| Crystal | Space group | System | Method | Transverse speed of sound in a polycrystal [km/s] | Elastic Debye temperature [K] | lab value |
|---|---|---|---|---|---|---|
| zinc-blende ZnS | - | (001) in-plane biaxial strain of +1% | PBEsol | 2.869 | 356.1 | unstrained ZnS (F-43m): Debye temperature = 346 K (from elastic constants, from measured elastic constants); unstrained ZnS (sphalerite, F-43m): transverse speed of sound = 2.56 km/s (mean value for mineral) |
| zinc-blende gallium(III) antimonide | F-43m | uniaxial strain ∥ [111]: +1.5% | PBEsol | 2.348 | 253.1 | unstrained GaSb (F-43m): transverse speed of sound = 2.52 km/s, Debye temperature = 265 K |
| Sc2Al5Rh intermetallic | I4/mmm | - | PET-OMAD-S (machine-learned potential) | 4.095 | 532.4 | - |
| tin germanide (SnGe) | P-3m1 | - | PBEsol | 1.962 | 213.6 | - |
| titanium aluminum boride (TiAl2B6) | R-3m | - | PET-OMAD-S (machine-learned potential) | 6.577 | 1063 | - |
| Cd2SeS | Cm | - | PET-OMAD-S (machine-learned potential) | 1.712 | 193.0 | - |
| Si2As2O | Cmc21 | - | PBEsol | 2.828 | 341.9 | - |
| B2NP | I-42d | - | GFN1-xTB (tight binding) | 8.025 | 1280 | - |
| Y2AsP | P4/mmm | - | PET-OMAD-S (machine-learned potential) | 3.106 | 360.8 | - |
| Mg2AgAuSb2 | P-4m2 | - | PET-OMAD-S (machine-learned potential) | 1.578 | 187.6 | - |
| Ir3Pd intermetallic | Pm-3m | - | PET-OMAD-S (machine-learned potential) | 2.861 | 392.9 | - |
| CsRb3Pd2C4 | Cm | - | PBEsol | 1.862 | 208.2 | - |
| SiGe | Pmma | (001) in-plane biaxial strain of -1.5% | PBEsol | 3.771 | 451.8 | - |
| Mg8SnGe3 | Pm-3m | - | PET-OMAD-S (machine-learned potential) | 3.107 | 363.1 | - |
| AlBN2 | P3m1 | - | PBEsol | 6.571 | 1078 | - |
| ZrScCo4Si4 | Cmmm | - | PET-OMAD-S (machine-learned potential) | 4.054 | 567.7 | - |